Computed values

| crystal | space group | functional | result | observed |
|---|---|---|---|---|
| lanthanum zinc oxide (La2ZnO4) | Pnma, #62 | r2SCANh | static εr 14 | - |
| CdGeAsP | I212121, #24 | r²SCAN | r2SCAN-BTE κl ∥ a at 300 K 8.38 W/(m K); lattice contribution to the thermal conductivity along b at 300 K (Boltzmann transport, r2SCAN meta-GGA) 8.66 W/(m K); κph ∥ c (300 K, BTE, r2SCAN) 7.91 W/(m K); phonon mean free path at 50% cumulative lattice thermal conductivity at 300 K (BTE, r2SCAN) 239.8 nm; isotopically pure average lattice thermal conductivity at 300 K (r2SCAN, BTE) 8.47 W/(m K); relative weight of four-phonon processes in the scattering of heat-conducting phonons at 300 K (r2SCAN Boltzmann transport) 11.9 % | - |
| GeSbTe3 | R3m | r2SCAN+rVV10 | heat of formation -0.1 eV per atom | - |
| strontium zirconium oxide (SrZrO3) | Pnma, #62 | r2SCAN+rVV10 | volume 14 Å³/atom | volume = 13.79 Å³/atom (diffraction) |